According to GFN1-xTB (tight binding), hcp Ru (remark: without LO-TO splitting) has a highest-frequency Γ mode without LO–TO splitting of 198 cm^-1.
Measurements on SnO2 (Pbcn) find a = 4.714, b = 5.727, c = 5.214 Å (powder, X-ray diffraction, on the paper's own axes). Measurements on SnO2 (cassiterite, P42/mnm) find a density of 6.99 g/cm³ (gem-quality mineral). At the DFT-PBEsol level, columbite-type SnO<sub>2</sub> shows a volumetric mass density of 6.992 g/cm³, an average nearest-neighbour interatomic distance of 2.041 Å, an a of 4.743 Å, a b-axis lattice constant of 5.751 Å, a lattice parameter c of 5.248 Å and an avg. NN distance at the Sn site (6 neighbors) of 2.074 Å.
At the DFT-PBEsol level, ScBN<sub>2</sub> (space group P3m1) shows a lowest zone-centre optic mode frequency (negative when imaginary) of -118.9 cm^-1, a direction-averaged optical dielectric constant of 6.976, a direction-averaged n(0) of 2.641 and a n<sub>e</sub> − n<sub>o</sub> of -0.131.
At the DFT-PBEsol level, Cs<sub>2</sub>ZnSeSO<sub>6</sub> (space group R-3m) (+1% isotropic strain within the (0001) plane) shows an E(ε) − E(0) of 1.251 meV/atom and a mean biaxial stress (tension positive) of 1.345 GPa.
According to r²SCAN+SOC, ZrTa<sub>5</sub>C<sub>6</sub> (space group P-3m1) has a DOS near E<sub>F</sub> (about ±0.4 eV) of 0.286 states/eV per atom.
According to DFT-PBE, La<sub>4</sub>HfTi<sub>3</sub>O<sub>14</sub> (space group R-3m) (-2.4% isotropic strain within the (0001) plane) has a volume per atom of 13 Å³ per atom.
According to rigid-ion Morse (force field), ZrGeSi<sub>2</sub>O<sub>8</sub> (space group C2) (-1.5% isotropic strain within the (100) plane) has an E(ε) − E(0) of 0.248 meV/atom and a mean biaxial stress (tension positive) of -0.177 GPa.
According to DFT (LDA), ZrSe<sub>2</sub> (space group P-3m1) (under uniaxial strain of -4.5% in the [11-20] direction) has a volume per atom of 23 Å³ per atom.